crystal  symmetry  functional  near-Fermi-level density of states (DOS, window half-width ≈ 0.4 eV) [states/eV per atom]  largest on-site spin moment [μB]  largest orbital moment magnitude on any atom [μB]  measured
TaCo2Al  Fm-3m  PBEsol+SOC  0.553  0.971  0.055  ordered moment 0.75 μB (for Co)